First-principles data

NaP, (001) film, about 10 Å thick | vdW-DF | E$_{vac}$ − E$_{CBM}$ 1.19 eV
Pb$_{5}$CdSe$_{3}$Te$_{3}$ (P1), substitutional Bi on the Te site (BiTe) (next to 1 Cd and 5 Pb), 1 in 6 | SCAN (remark: doubtful: it includes the strain energy of another functional's geometry) | substitution energy E$_{sub}$ 1.49 eV
BaMgAg2In2 (C2/m), Rb substituting for Ba, 1 in 4 | SOGGA (remark: doubtful: it includes the strain energy of another functional's geometry) | substitution energy E$_{sub}$ 1.32 eV
Sc$_{6}$As$_{3}$Sb$_{2}$Bi (C2/m) | HSE06 | computed electronic band gap 0.00 eV
In2Ga2P3As (Amm2), neutral P-on-In antisite, 32-atom cell, from the pure elements | PBEsol | formation energy E$_{f}$ 2.08 eV
Ag$_{2}$HfCl$_{6}$ (P$\bar{3}$1m), 2D sheet, 4 layers | HSE06+D3 (remark: doubtful: the cell may not be fully relaxed) | E$_{vac}$ − E$_{CBM}$ 3.90 eV
foordite (tin niobate), (001) slab, 5.6 Å film | HSE03 (remark: doubtful: the cells may differ in a second way, such as a distortion that only some of them made, so their differences needn't come from the stated change) | E$_{vac}$ − E$_{CBM}$ 3.64 eV
ordered Mg$_{0.4}$Cd$_{0.6}$Se (I$\bar{4}$m2), substitutional I on the Se site (ISe) (site 1 of 3), 1 in 25 | mBEEF (remark: doubtful: it includes the strain energy of another functional's geometry) | substitution energy E$_{sub}$ 1.45 eV
Rb2ThCl2I4 (C2/m), neutral O interstitial, 36-atom cell, from the pure elements | r2SCAN | formation energy E$_{f}$ -0.83 eV
TiTaMn, (110) film, about 11 Å thick | r2SCAN | WF 4.55 eV
Fe3Al2Si3 (P-1), Zr substituting for Al (13-fold site), 1 in 8 | r²SCAN+rVV10 (remark: doubtful: it includes the strain energy of another functional's geometry) | substitution energy E$_{sub}$ 1.29 eV
H6Cd2SeSBr6 (P1) | rev-vdW-DF2 | average volume per atom 23.3 Å3/atom
orthorhombic SrCuO$_{2}$, substitutional La on the Sr site (LaSr), 1 in 8 | r2SCAN | density of electronic states g(E) within roughly 0.4 eV on either side of the Fermi level 0.220 states/eV per atom
CsSc$_{2}$F$_{7}$ (Cmmm), neutral F vacancy (VF) (site 3 of 3), 30-atom cell | r2SCAN | computed largest gap near E$_{F}$ 6.577 eV | computed electronic gap between occupied and empty levels 0.000 eV
orthorhombic MgSiN2 (Pna21), Ca substituting for Mg, 1 in 8 | SCAN (remark: doubtful: it includes the strain energy of another functional's geometry) | substitution energy E$_{sub}$ 0.42 eV
GST124 (GeSb$_{2}$Te$_{4}$) (R3m), substitutional Si on the Ge site (SiGe), 1 in 4 | HSE06 (remark: doubtful: it includes the strain energy of another functional's geometry) | substitution energy E$_{sub}$ 0.56 eV
Zn$_{3}$SeTe$_{2}$ (Cc), (010) slab, 6.3 Å film | r²SCAN+D4 | E$_{vac}$ − E$_{CBM}$ 3.52 eV
CaPdZn$_{11}$ (P$\bar{1}$) | r2SCAN | density of electronic states g(E) within roughly 0.4 eV on either side of the Fermi level 0.310 states/eV per atom
Ta4MoCr (P4/mmm), (110) surface, 4.5 Å film | r2SCAN | mean nearest-neighbour distance 2.528 Å | height difference between the highest and lowest nuclei in the film 2.151 Å | shortest interatomic contact 2.441 Å
Mn2SnS4 (Cmmm) | r2SCAN | lattice parameter a 7.361 Å | unit cell dimension b 10.43 Å | lattice parameter c 3.665 Å; vs lab value: a = 7.407, b = 10.475, c = 3.667 Å (single crystal, single-crystal and powder X-ray diffraction, on the paper's own axes)
YCuP (I4$_{1}$md), substitutional Lu on the Y site (LuY), 1 in 10 | HSE06 | density of electronic states g(E) within roughly 0.4 eV on either side of the Fermi level 0.320 states/eV per atom
Ir$_{3}$Co (Imm2), (100) slab, 6.7 Å film | HSE06 (remark: doubtful: it includes the strain energy of another functional's geometry) | specific surface energy 3.00 J m-2
LuLaO$_{2}$ (R$\bar{3}$m) | r2SCAN | density of electronic states g(E) within roughly 0.4 eV on either side of the Fermi level 0.225 states/eV per atom
CdZn$_{2}$S$_{2}$Te (P3m1), (11$\bar{2}$0) slab, 6.1 Å film | WC | ionization energy 5.50 eV
TbPdIn (P$\bar{6}$2m) | HSE06 | net spin moment 2.12 μB per atom
yttrium disulfide (YS$_{2}$) (P2$_{1}$/c), (001) slab, 3.9 Å film | optB86b-vdW (remark: doubtful: it includes the strain energy of another functional's geometry) | specific surface energy 0.66 J m-2
YSi2 (P6/mmm), Pt substituting for Si, 1 in 16 | LDA | density of electronic states g(E) within roughly 0.4 eV on either side of the Fermi level 0.431 states/eV per atom
HfTiN (P3m1), neutral Ti self-interstitial ($\mathrm{Ti_{i}}$), 27-atom cell | SG4 | density of electronic states g(E) within roughly 0.4 eV on either side of the Fermi level 0.564 states/eV per atom
LaY$_{4}$ (R$\bar{3}$m) | HSE06 | computed electronic band gap 0.00 eV
Co$_{5}$Pd$_{3}$ (I4/mmm), neutral antisite Co on the Pd sublattice (CoPd) (next to 10 Co and 2 Pd), 32-atom cell | r2SCAN | density of electronic states g(E) within roughly 0.4 eV on either side of the Fermi level 0.856 states/eV per atom | degree of spin polarisation around E$_{F}$ -69.57 % | total spin magnetic moment of the cell 44.96 μ_B | maximum spin magnetic moment on a single atom 2.126 μ_B
TiCu2Al (Fm-3m), Ta substituting for Ti, 1 in 8 | optPBE-vdW | density of electronic states g(E) within roughly 0.4 eV on either side of the Fermi level 0.477 states/eV per atom
ordered CuIn$_{0.5}$Al$_{0.5}$Te$_{2}$ (I$\bar{4}$2m), (100) slab, 9.1 Å film | optPBE-vdW | computed electronic band gap 0.67 eV